SeSi2TeZr2 (P4mm)
functional: DFT-HSE06
near-Fermi-level density of states (DOS, window half-width ≈ 0.2 eV): 0.103 states/eV per atom
arithmetic mean of the Voigt and Reuss shear moduli: 55.92 GPa
Young's modulus (Voigt–Reuss–Hill average): 129.8 GPa
elastic stiffness coefficient c11: 216.3 GPa
elastic stiffness coefficient c12: 52.15 GPa
elastic stiffness coefficient c13: 39.61 GPa

Po3Se8Te (P2/m)
functional: r2SCAN+D3(BJ)
remark: doubtful
reciprocal of the direction-averaged inverse hole effective mass: 0.447 m_e

CuTiP2 (P4/nmm)
functional: DFT (LDA)
remark: doubtful: the average over energy may be far from the value at the Fermi level itself, and can even change the other way
near-Fermi-level density of states (DOS, window half-width ≈ 0.2 eV): 0.350 states/eV per atom

CHfTi2 (P6_3/mmc)
functional: PET-OMAD-S (machine-learned potential)
heat of formation: -0.50 eV atom⁻¹

AsBaF (Cmcm), +2% biaxial strain in the (001) plane, other dimensions held
functional: SG4
remark: doubtful
near-Fermi-level density of states (DOS, window half-width ≈ 0.2 eV): 0.164 states/eV per atom

Ag3AlLa2 (Cm)
functional: DFT-PBEsol
heat of formation: -0.34 eV atom⁻¹

Sr3CaBr8 (I4/mmm), +3% uniaxial strain along [001], other dimensions held
functional: GW (G0W0 from r2SCAN)
calculated energy band gap: 6.05 eV

Sr2CrNbO6 (C2/m)
functional: DFT-HSE06
remark: not the ground state
minimum optical phonon frequency ω_min at the Γ point (imaginary modes negative): 27.43 1/cm

AsCu3S4 (P-43m), +1% uniaxial strain along [110]
functional: OFR2
near-Fermi-level density of states (DOS, window half-width ≈ 0.2 eV): 0.318 states/eV per atom
elastic strain energy: 0.452 meV/atom
axial stress under uniaxial loading (tensile positive): 0.707 GPa

GeSn2 (P3m1), +3% uniaxial strain along [0001]
functional: DFT-r2SCAN
minimum optical phonon frequency ω_min at the Γ point (imaginary modes negative): 27.03 1/cm

Ba2Ge2RhRu (P-4m2), -0.5% uniaxial strain along [100]
functional: DFT-PBEsol
mean atomic volume: 25.5 Å³ per atom

GeSiTa2Zr2 (Imma)
functional: PET-OMAD-S (machine-learned potential)
minimum optical phonon frequency ω_min at the Γ point (imaginary modes negative): 49.42 1/cm

F2HLi3 (Immm)
functional: DFT-HSE06
remark: doubtful: it includes the strain energy of another functional's geometry
heat of formation: -2.19 eV atom⁻¹

α-cristobalite SiO2 (P41212), +2% uniaxial strain along [001]
functional: DFT-HSE06
calculated minimum direct band gap: 7.358 eV
elastic strain energy: 0.876 meV/atom
axial stress under uniaxial loading (tensile positive): 1.004 GPa
expt.: unstrained SiO2 (P42/mnm): optical gap 8.75 eV (single crystal, 290 K, optical absorption threshold)

carbon dioxide (C2), -3% biaxial strain in the (001) plane
functional: r2SCAN+D3(BJ)
mean clamped-ion dielectric constant: 2.711
long-wavelength index of refraction (isotropic average): 1.647
expt.: unstrained CO2 (solid, Pa-3): refractive index 1.41 (at 589 nm)

Ca2SnTe3 (Immm)
functional: MGGAC
CBM effective mass: 0.16 m_e